At the DFT (PBEsol) level, monoclinic Y4S4TeSe (C2/m) shows a volume per atom of 28 Å³ per atom.
At the r2SCAN meta-GGA level, tetragonal Si3Ge2Sn (I-4m2) (+2.4% [001] uniaxial strain, lateral dimensions fixed) shows a calculated min. direct gap of 0.480 eV.
At the r2SCAN meta-GGA level, tetragonal BaCaIn2Al2Te8 (P422) ((001) in-plane biaxial strain of -2%) shows a perpendicular strain ε_⊥ along the (001) normal of 0.811 %.
At the r2SCAN meta-GGA level, tetragonal Pb4CGe3 (P-4m2) shows an electronic density of states near the Fermi level (within about 0.2 eV) of 0.234 states/eV per atom.
According to SevenNet-0 (machine-learned potential), hexagonal NiGaO3 (P63/mmc) ((11-20) in-plane biaxial strain of +1%) has a strain energy of 0.711 meV/atom and an average in-plane stress (tensile positive) of 1.100 GPa.
At the DFT (PBEsol) level, BaCu2SiTe3Se (Cm) shows an effective mass of electrons of 0.15 m_0.
According to r2SCAN meta-GGA, tetragonal AgIn5 (P4/mmm) has a volume per atom of 24 Å³ per atom.
According to HSE06+D3, stibnite Sb2S3 (ε_[001] = -1%, uniaxial) has a volume per atom of 25 Å³ per atom. When unstrained Sb2S3 (Pnma) is measured, the volume is 24.16 Å³/atom (diffraction).
According to PET-OMAD-S (machine-learned potential), tetragonal NbTi2Ru3 (P4/mmm) has a single-crystal elastic constant C44 of 84.68 GPa, a polycrystalline Poisson's ratio ν (Hill average) of 0.324, a longitudinal acoustic velocity (polycrystalline average) of 5.962 km/s, a S-wave velocity of the polycrystalline material of 3.043 km/s and a Debye temperature derived from elastic moduli of 415.8 K.
At the HSE06 hybrid DFT level, tetragonal SrCa2LiN (P4/mmm) shows an electronic density of states near the Fermi level (within about 0.2 eV) of 0.555 states/eV per atom.
At the PET-OMat-S (machine-learned potential) level, rhombohedral B2NP (R3m) (remark: without LO-TO splitting) shows a highest phonon wavenumber at q = 0 (without LO–TO splitting) of 1062 1/cm.
At the MACE-MPA-0 (machine-learned potential) level, tetragonal GaAlP2 (I-42d) ((001) in-plane biaxial strain of +1.5%) shows a volume per atom of 21 Å³ per atom.
At the r2SCAN meta-GGA level, orthorhombic VWRhPt (Pmmm) ([100], [001] shear strain component = +4.5%) shows a mean nearest-neighbour distance of 2.665 angstrom, a shortest Pt–neighbor distance in the first coordination shell of 2.665 angstrom and a distance from Pt to its farthest first-shell neighbor of 2.787 angstrom.
According to DFT (PBEsol), LiTaOsGe (F-43m) has a single-crystal elastic constant C44 of 132.1 GPa, a polycrystalline Poisson's ratio ν (Hill average) of 0.308, a longitudinal acoustic velocity (polycrystalline average) of 4.937 km/s, a S-wave velocity of the polycrystalline material of 2.602 km/s and a Debye temperature derived from elastic moduli of 358.6 K.
At the DFT-LDA level, tetragonal AgGa3As2Te2 (P-4m2) shows a bulk modulus of 62 GPa.
At the MACE-MPA-0 (machine-learned potential) level, tetragonal TiCu2Ag (P4mm) shows a ΔE_f of 0.0 eV atom⁻¹.
According to HSE06 hybrid DFT, CaMg2PAs (P3m1) has a lowest zone-center optical phonon frequency (negative if imaginary) of 136.5 1/cm.
According to r2SCAN meta-GGA, monoclinic La3Pt6CuAu2 (C2/m) has a bulk modulus of 132 GPa.
At the DFT (PBEsol) level, monoclinic Ti3Zn2CuGa6 (C2/m) shows a ΔE_f of -0.4 eV atom⁻¹.
At the PET-MAD-S 1.6 (machine-learned potential) level, Ca3In2Ge (Cmmm) shows a Voigt–Reuss–Hill shear modulus of 23.51 GPa, a Young's modulus (Voigt–Reuss–Hill average) of 58.61 GPa, a polycrystalline Poisson's ratio ν (Hill average) of 0.246, a longitudinal acoustic velocity (polycrystalline average) of 4.009 km/s, a S-wave velocity of the polycrystalline material of 2.326 km/s and a Debye temperature derived from elastic moduli of 256.4 K.
At the PET-MAD-S 1.6+D3(BJ) (machine-learned potential) level, rhombohedral PbZn4Se2Te3 (R3m) (same cell size and shape as CdZn4Se2Te3) (remark: without LO-TO splitting) shows a highest phonon wavenumber at q = 0 (without LO–TO splitting) of 247 1/cm.
According to DFT-LDA, hexagonal Cu3Sn (P63/mmc) ((0001) in-plane biaxial strain of +2%) (remark: doubtful) has a strain energy of 5.712 meV/atom.
At the HSE12s level, tetragonal Cu2ZnSnS4 (I-4) (ε_[001] = +1%, uniaxial) shows a volume per atom of 20 Å³ per atom. Experiment gives unstrained Cu2ZnSnS4 (I-4) a volume of 20.02 Å³/atom (293 K, diffraction).
At the DFT-LDA level, tetragonal Zn2SnTe4 (I-4) shows a calculated min. direct gap of 0.425 eV.